Calculated properties

* K2TlGaTe4 [I-42m]: HSE06 theoretical electronic band gap 0.96 eV
* Cs2Au [P63/mmc], (10-11) surface: r²SCAN+rVV10 (remark: perhaps lowered by a distortion) surface energy 0.06 J/m^2
* Ca7CdO8 [Fm-3m]: r2SCAN magnetic moment 0.00 μ_B/atom
* TiNi2Si2 [I4/mmm], (112) surface: r2SCAN surface energy 1.97 J/m^2
* BaSr2Ti2O7 (001) surface [I4/mmm]: r2SCAN VBM depth below vacuum 3.95 eV
* Ca18HfOsMo4O36 [P-3]: HSE06 theoretical fundamental gap including spin–orbit effects 0.82 eV
* Cs2MgTe2 [P42/mcm]: HSE06 theoretical electronic band gap 2.99 eV
* NiAg6Al2 [I4/mmm]: r2SCAN magnetic moment 0.00 μ_B/atom
* NaTi4W18Bi4 [P4/mmm]: r2SCAN calculated density 14.17 g/cc, signed distance to the hull of all other phases (positive above) 66 meV/atom, E_coh per atom 6.44 eV/atom, D(EF) 0.40 per eV per atom
* CsNO3 (10-14) surface [R-3c]: r²SCAN+rVV10 VBM depth below vacuum 5.53 eV
* Li14Pt5B10C10 (0001) surface [R-3m]: r²SCAN+D4 E_vac − EF 6.34 eV
* SrCuF4 [Pnma]: r²SCAN+rVV10 average volume per atom 13.6 A^3/atom [expt.: SrCuF4 (I4/mcm): volume = 14.16 Å³/atom (diffraction)]